Computed values

When ZrO2 in P42/nmc is calculated with HSEsol, the atomic volume is 10.9 Å^3/atom. Measurements on ZrO2 (P42/nmc) find a volume of 11.16 Å³/atom (diffraction). When rock-salt LaP in Fm-3m is calculated with PBE0, the atomic volume is 27.8 Å^3/atom. Experimentally, it has a volume of 27.34 Å³/atom (diffraction). When rock-salt europium(II) sulfide is calculated with DFT-r2SCAN, the atomic volume is 25.0 Å^3/atom. In the lab, it shows a volume of 26.58 Å³/atom (diffraction). When BaCoF4 in Cmc21 is calculated with revPBE, the atomic volume is 16.3 Å^3/atom. Experiment gives BaCoF4 (Cmc21) a volume of 15.11 Å³/atom (296 K, diffraction).